| Compound | Symmetry | System | Functional | Remark | Result | expt. |
|---|---|---|---|---|---|---|
| orthorhombic SnSiC₂ | Imm2, orthorhombic | - | DFT-PBE | - | formation energy 0.73 eV/atom | - |
| half-Heusler TiPtSn | F4̄3m, cubic | neutral vacancy on the tin sublattice (V_Sn), 24-atom supercell, referenced to the pure elements | DFT-PBEsol | - | formation energy 4.49 eV | - |
| SnSiO4 | P21 | neutral Si vacancy, 24-atom cell | DFT-PBE | - | mean outward shift of the defect site's first shell of neighbours -0.225 Å; largest shift of a host atom 0.768 Å | - |
| hexagonal HfMoFe₄ | P6₃mc, hexagonal | - | PET-OMat-S (machine-learned potential) | - | shear modulus (Hill average) 60.77 GPa; Young's modulus (Hill average) 158.5 GPa; elastic constant C11 210.8 GPa; elastic constant C12 73.06 GPa; elastic constant C13 101.0 GPa; elastic constant C33 255.5 GPa | - |
| trigonal SnGe₄Si (112̄0) surface | P3m1, trigonal | 8.2 Å thick hydrogen-passivated film | DFT-r2SCAN | doubtful: it includes the strain energy of another functional's geometry | surface energy relative to the bulk and H2 molecules 0.264 J/m² | - |
| cubic PdSe₂ | - | - | rev-vdW-DF2 | - | density of states within about 0.4 eV of the Fermi level 0.563 states/eV per atom | - |
| orthorhombic AgCuAl₂ | Pmmm, orthorhombic | - | PW91 | - | density of states within about 0.2 eV of the Fermi level 0.284 states/eV per atom; mean Fermi velocity 10.50 10⁵ m/s | - |
| trigonal In₂GaAlSb₄ | P3m1, trigonal | mercury-for-indium substitution (Hg_In) (site 2 of 2), 1/8 substitution | DFT-PBE | - | lattice constant a 4.516 Å; lattice constant c 15.01 Å; mean distance from the doped site to its 4 nearest neighbours 2.802 Å; change in volume per atom -0.439 % | - |
| orthorhombic WMoO₆ | Amm2, orthorhombic | - | HSE06@PBE | - | theoretical band gap 1.81 eV | - |
| trigonal NbVN₂ (112̄0) surface | P3m1, trigonal | 4.6 Å slab | DFT-PBE | doubtful: it includes the strain energy of another functional's geometry | surface energy 1.39 J/m2 | - |
| Au3In | Pmmn | Sn substituting for In, 12.5% Sn | DFT-PBEsol | - | density of states within about 0.4 eV of the Fermi level 0.292 states/eV per atom | - |
| 2H-WTe2 | P63/mmc | sheet, 4 layers | rev-vdW-DF2 | - | ionization potential 4.84 eV | - |
| monoclinic WSSe | Pm, monoclinic | 2D slab, layer count 3 | optB86b-vdW | doubtful | ionization potential 4.45 eV | - |
| zincblende ScN | - | aluminum-for-scandium substitution (Al_Sc), 1/16 substitution | PET-OMat-S+D3(BJ) (machine-learned potential) | - | substitution energy 0.94 eV | - |
| rhombohedral Sc₂InAlO₆ | R3, rhombohedral | neutral vacancy on the oxygen sublattice (V_O) (site 1 of 2), periodic cell with 40 atoms | DFT-PBE | - | mean outward shift of the defect site's first shell of neighbours -0.022 Å; largest shift of a host atom 0.506 Å | - |
| orthorhombic RhCu₂Ni | Pmm2, orthorhombic | - | PET-OMat-S (machine-learned potential) | - | volume 12.3 Å³/atom | - |
| orthorhombic MnP (100) surface | Pnma, orthorhombic | 5.1 Å slab | DFT (LDA) | doubtful: it includes the strain energy of another functional's geometry | surface energy 3.04 J/m2 | - |
| rhombohedral Zr₂CSe | R3̄m, rhombohedral | hafnium-for-zirconium substitution (Hf_Zr), 1/14 substitution | DFT-PBEsol | doubtful | density of states within about 0.4 eV of the Fermi level 0.311 states/eV per atom | - |
| W6C5 | C2/m | - | DFT (LDA) | doubtful: it includes the strain energy of another functional's geometry | formation energy 0.05 eV/atom | - |
| rhombohedral C (101̄1) surface | R3̄, rhombohedral | 10.3 Å thick hydrogen-passivated film | DFT-PBEsol | - | ionization potential 3.92 eV | - |
| B2 PdCu (110) surface | Pm3̄m, cubic | 18.8 Å slab | DFT-PBEsol | - | mean distance to the nearest neighbour 2.556 Å; distance between the film's outermost nuclei 16.72 Å; shortest distance between two atoms 2.539 Å | - |
| W2Nb2SeS3Te4 | P3m1 | - | r²SCAN+rVV10+SOC | doubtful: it includes the strain energy of another functional's geometry | formation energy -0.58 eV/atom | - |
| NiAs-type CrSb | P63/mmc | (10-10) surface, 7.0 Å film | DFT-PBE | - | work function 4.83 eV | - |
| AuBeSb | Cmc21 | Mg substituting for Au, 1 in 8 | DFT-PBEsol | - | density of states within about 0.4 eV of the Fermi level 0.207 states/eV per atom | - |
| cubic Li₈Se₃S | Pm3̄m, cubic | - | WC | - | hole mass (harmonic mean over directions) 0.605 m_e; shear modulus (Hill average) 26.46 GPa; Young's modulus (Hill average) 63.51 GPa; highest zone-centre vibration of the computed cell 508.0 cm⁻¹; energy of mixing from Li2S and Li2Se in the Fm-3m structure 4.227 meV/atom; Poisson's ratio (Hill average) 0.200 | - |
| rhombohedral NaNCO | R3m, rhombohedral | - | SevenNet-0 (machine-learned potential) | - | volume 14.7 Å³/atom | volume = 13.93 Å³/atom (diffraction) |
| monoclinic Zn₂Cd₃SSe₂Te₂ | Cm, monoclinic | - | GLLB-SC | - | theoretical band gap 0.99 eV | - |
| tetragonal CaSnPb₂ | P4/mmm, tetragonal | strontium-for-calcium substitution (Sr_Ca), 12.5% Sr-doped | DFT-r2SCAN | - | lattice constant a 4.873 Å; lattice constant c 4.885 Å; mean distance from the doped site to its 12 nearest neighbours 3.499 Å; change in volume per atom 0.538 % | - |
| W2SSe2Te | Cm | - | r²SCAN+D3(BJ) | - | lattice constant a 13.50 Å; lattice constant b 3.325 Å; lattice constant c 5.753 Å; density 8.932 g/cm³; mean distance to the nearest neighbour 2.501 Å; β of the conventional cell 99.27 ° | - |
| rhombohedral Ta₃CN₂ | R32, rhombohedral | neutral vacancy on the nitrogen sublattice (V_N), periodic cell with 24 atoms | revTPSS | - | density of states within about 0.4 eV of the Fermi level 0.422 states/eV per atom | - |
| trigonal Mo₂S₃Te | P3m1, trigonal | arsenic-for-tellurium substitution (As_Te), 1/4 substitution | PBE+D3(BJ) | - | lattice constant a 3.211 Å; lattice constant c 12.36 Å; mean distance from the doped site to its 3 nearest neighbours 2.580 Å; change in volume per atom -1.796 % | - |
| tetragonal YOI | P4/nmm, tetragonal | 2D slab, layer number N = 1 | DFT (LDA) | - | ionization potential 6.41 eV | - |